DFT results

| compound | space group | system | functional | remark | net magnetic moment [μB per atom] | experiment |
|---|---|---|---|---|---|---|
| RePt₂Ni | P4/mmm | on the lattice of FePt2Ni | PBEsol | - | 0.00 | - |
| rutile MnO₂ | - | -1.2% biaxial strain in the (001) plane | PW91 | - | 0.00 | - |
| MnCoNi₂ | Pmmm | -2.4% biaxial strain in the (001) plane, other dimensions held | PW91 | not the ground state | 1.25 | - |
| LaMn₂Ge₂ | I4/mmm | -1.5% biaxial strain in the (001) plane | PBE | - | 0.81 | unstrained LaMn2Ge2 (I4/mmm): saturation moment per atom 0.624 μB (single crystal, 10 K, SQUID magnetometry) |
| MoCoNi₂ | F4̄3m | - | LDA | - | 0.00 | - |
| CdMnTe₂ | P3m1 | at 1.5 GPa | PBEsol | - | 1.25 | - |
| LiCuO2 | R-3m | - | SCAN | not the ground state | 0.50 | - |
| PdCoNi₂ | F4̄3m | - | PBEsol | - | 0.85 | - |